According to DFT-r2SCAN, epsilon-TaN in #189 has a ρel-ph (T = 300 K, lowest-resistivity direction) of 11.36 micro-ohm cm.
According to DFT-r2SCAN, Pb1 Rh3 Sn2 in #189 has a ρel-ph (T = 300 K, lowest-resistivity direction) of 3.13 micro-ohm cm, a maximum-to-minimum directional resistivity ratio of 15.83, a phonon-limited resistivity at 77 K from the Ziman formula (r2SCAN) of 1.58 micro-ohm cm, a r2SCAN phonon-limited TCR at room temperature of 0.35 % per K, a r2SCAN Drude scattering time τ at room temperature of 21.5 fs and a Drude plasma frequency calculated with r2SCAN of 5.22 eV.
According to DFT-PBEsol, Ag1 Pd1 in #129 has a ρel-ph (T = 300 K, lowest-resistivity direction) of 3.77 micro-ohm cm, a maximum-to-minimum directional resistivity ratio of 1.12, a phonon-limited electrical resistivity at 77 K from the Ziman formula of 0.66 micro-ohm cm, a temperature coefficient of resistivity (TCR) due to electron-phonon scattering at room temperature of 0.356 % per K, a Drude relaxation time at room temperature of 32.9 fs and a ħω_p (PBEsol) of 6.17 eV.
At the DFT-PBEsol level, WC-type NbN shows a ρel-ph (T = 300 K, lowest-resistivity direction) of 27.40 micro-ohm cm, a maximum-to-minimum directional resistivity ratio of 1.39, a phonon-limited electrical resistivity at 77 K from the Ziman formula of 1.98 micro-ohm cm, a temperature coefficient of resistivity (TCR) due to electron-phonon scattering at room temperature of 0.51 % per K, a Drude relaxation time at room temperature of 57.2 fs and a ħω_p (PBEsol) of 1.68 eV. Measurements on NbN (Fm-3m) find a plasma energy of 8.89 eV (film, Drude-Lorentz fit to a published dielectric function).